| Formula | Symmetry | Case | Theory | Remark | Result | measured |
|---|---|---|---|---|---|---|
| CdMnSeTe | R3m | +2% uniaxial strain along [0001] | DFT (LDA) | not the ground state | magnetic moment 1.25 μB/atom | - |
| Ga2AlN3 | Imm2 | - | DFT-PBE | - | shear modulus (Hill average) 107.8 GPa; Young's modulus (Hill average) 269.4 GPa | - |
| AuAg₃ | Cmmm, orthorhombic | ε = +3% along [001], all other strain components zero | DFT (LDA) | - | calculated band gap 0.00 eV | - |
| KNaNiF₄ | Fmm2, orthorhombic | (110) in-plane biaxial strain of +2%, no out-of-plane cell relaxation | DFT-r2SCAN | - | magnetic moment 0.00 μB/atom | - |
| AuHO₂ | - | ultrathin sheet | DFT-PBE | doubtful; without LO-TO splitting | highest zone-center phonon 1626 cm-1 | - |
| LaScAl₂O₆ | P4/mmm, tetragonal | - | GW (G0W0@PBE) | - | calculated band gap 3.66 eV | - |
| Sn2Si6CGe7 | P3m1 | - | DFT-PBEsol | - | lattice constant a 3.893 Å; lattice constant c 26.05 Å; density 4.499 g/cm³; mean distance to the nearest neighbour 2.341 Å | - |
| Pb₂ZrTiO₆ | P4mm, tetragonal | (001) biaxial strain, ε = -1.2% | PET-OMat-S (machine-learned potential) | - | lowest optical phonon at the zone centre (negative if imaginary) 34.42 cm⁻¹ | - |
| FeReO₃F₂ | Cmcm, orthorhombic | - | PBE+U | - | magnetic moment 0.43 μB/atom | - |
| InGaTe₂ | P6̄m2, hexagonal | - | DFT (LDA) | - | formation energy -0.31 eV/atom | - |
| Ga₃PAs₂ | I4̄m2, tetragonal | - | DFT-PBE | - | electron effective mass 0.04 m_e | - |
| ZnSiO3 | R32 | +2.4% uniaxial strain along [0001] | HSE06@PBE | - | calculated smallest direct gap 5.152 eV | - |
| Fe₄CoPt₃ | I4/mmm, tetragonal | - | PET-OMat-S (machine-learned potential) | - | volume 13.4 Å³/atom | - |
| Ge₂SSe₃ | C2, monoclinic | (100) in-plane biaxial strain of +2%, no out-of-plane cell relaxation | DFT-PBE | - | mean distance to the nearest neighbour 2.336 Å; shortest distance from Ge to its first shell of neighbours 2.267 Å; longest distance from Ge to its first shell of neighbours 2.408 Å | - |
| In₂PSb | P4̄m2, tetragonal | - | PET-OMAD-S (machine-learned potential) | - | lowest optical phonon at the zone centre (negative if imaginary) 49.38 cm⁻¹ | - |
| Pt₄SiGe₅ | Imm2, orthorhombic | - | LAK | - | density of states within about 0.2 eV of the Fermi level 0.417 states/eV per atom | - |
| Ru₃Co₃Al₂ | P6̄m2, hexagonal | - | DFT-PBEsol | - | density 8.944 g/cm³; mean distance to the nearest neighbour 2.568 Å; lattice constant a 5.254 Å; lattice constant c 4.147 Å; mean distance from the Ru site to its 12 nearest neighbours 2.598 Å | - |
| Nb₂Zr₂N₃ | I4/mmm, tetragonal | +2.4% axial strain in the [110] direction | DFT-PBE | - | mean transverse strain -0.672 % | - |
| SnGeO₄ | Cmmm, orthorhombic | - | GW (G0W0@LDA) | - | calculated smallest direct gap 2.864 eV | - |
| L10 FePt | P4/mmm | +0.5% biaxial strain in the (001) plane | SevenNet-0 (machine-learned potential) | - | volume 14.1 Å³/atom | unstrained FePt (P4/mmm): volume 13.70 Å³/atom (diffraction) |
| Bi₂Te₂Se | - | ultrathin sheet | DFT-HSE06 | - | calculated band gap 1.37 eV | - |
| RhCo₃Si₄ | R3, rhombohedral | (0001) biaxial strain, ε = +2.4% | GFN1-xTB (tight binding) | - | energy relative to the unstrained cell 9.631 meV/atom; mean in-plane stress, positive in tension 5.017 GPa | - |
| NaCsSe | P4/nmm, tetragonal | - | DFT-PBEsol | - | formation energy -0.80 eV/atom | - |
| Mo₂SSe₃ | - | ultrathin sheet, +2% uniaxial strain along the shortest lattice vector | DFT-PBE | - | transverse strain in the plane -0.483 % | - |
| cubic perovskite KNiF3 | Pm-3m | -1.5% biaxial strain in the (001) plane | vdW-DF-cx | - | largest spin moment on one atom 1.533 μB | unstrained KNiF3 (cubic, Pm-3m): ordered moment 2.2 μB (for Ni, 4.2 K) |
| Fe₂Ni₅ | C2/m, monoclinic | - | SevenNet-l3i5 (machine-learned potential) | without LO-TO splitting | highest zone-center phonon 267 cm-1 | - |
| Mg₂ZnN₂ | I4/mmm, tetragonal | - | DFT-PBEsol | - | lattice constant a 3.125 Å; lattice constant c 12.14 Å; density 3.980 g/cm³; mean distance to the nearest neighbour 1.959 Å | - |
| Sc2Ni2N3Cl3 | P-6m2 | - | DFT (LDA) | doubtful: it includes the strain energy of another functional's geometry | formation energy -0.86 eV/atom | - |
| Ni₃In₂Sb₂ | Cm, monoclinic | (010) in-plane biaxial strain of +3%, no out-of-plane cell relaxation | PET-OMat-S (machine-learned potential) | - | energy relative to the unstrained cell 19.72 meV/atom; mean in-plane stress, positive in tension 5.315 GPa | - |
| Mn₂SiTeO₇ | Cm, monoclinic | - | DFT-PBEsol | - | density 4.814 g/cm³; mean distance to the nearest neighbour 1.813 Å; lattice constant a 6.319 Å; lattice constant b 8.148 Å; lattice constant c 5.070 Å; β of the conventional cell 93.75 ° | - |
| 3R-MoS2 | R3m | +3.6% uniaxial strain along [11-20] | DFT (LDA) | without LO-TO splitting | highest zone-center phonon 464 cm-1 | unstrained MoS2 (P63/mmc): highest zone-centre phonon 470 cm⁻¹ (300 K, infrared reflectivity) |
| Ta₂O₅ | Pmmn, orthorhombic | (100) biaxial strain, ε = -0.5% | DFT-PBEsol | - | volume 13.7 Å³/atom | unstrained Ta2O5 (Pmmm): volume 12.73 Å³/atom (diffraction) |